First-principles data

Calculations on Zr2Ge2TeSe (P4mm) with HSE06 yield a V/N of 20 Å³ per atom.

With HSE06, we obtain for tetragonal ordered Sc<sub>0.5</sub>In<sub>0.25</sub>Al<sub>0.25</sub>N (P4mm) a V/N of 11 Å³ per atom.

With HISS+SOC, we obtain for chalcopyrite ZnGeAs<sub>2</sub> (I-42d) (at p = 2 GPa) a V/N of 22 Å³ per atom. In experiments on ZnGeAs2 (I-42d) at ambient pressure, the volume is 22.40 Å³/atom (diffraction).

Calculations on Ag2PbZrS2Se2 (C2) with PBEsol yield a V/N of 24 Å³ per atom.

Calculations on Fe3Si (Fm-3m) (-0.8% uniaxial strain along [001]) with PET-OMat-S (machine-learned potential) yield a V/N of 11 Å³ per atom. Measurements on unstrained Fe3Si (Fm-3m) find a volume of 11.24 Å³/atom (diffraction).

With HSE06, we obtain for rhombohedral ordered Ge<sub>0.625</sub>Si<sub>0.375</sub> (R3m) ([11-20] axis strained uniaxially by -1.2%) a V/N of 22 Å³ per atom.

Calculations on monoclinic La<sub>3</sub>BiS<sub>3</sub> (C2/m) with r²SCAN+D3(BJ)-ATM yield a V/N of 34 Å³ per atom.

Calculations on TiIrGe (P-6m2) with r²SCAN+SOC yield a V/N of 15 Å³ per atom.

Calculations on orthorhombic ordered Sr<sub>0.5</sub>Ca<sub>0.5</sub>Ir<sub>2</sub>Ge<sub>2</sub> (Cmmm) with HISS yield a V/N of 18 Å³ per atom.

Calculations on tetragonal Cu<sub>2</sub>ZnBr<sub>4</sub> (P-42m) with r2SCAN yield a V/N of 25 Å³ per atom.

Calculations on tetragonal TaAsO<sub>5</sub> (P4/nmm) with r²SCAN+rVV10 yield a V/N of 13 Å³ per atom.

Calculations on orthorhombic Zr<sub>3</sub>Nb<sub>3</sub>Ir<sub>2</sub> (Pmm2) with SevenNet-0 (machine-learned potential) yield a V/N of 19 Å³ per atom.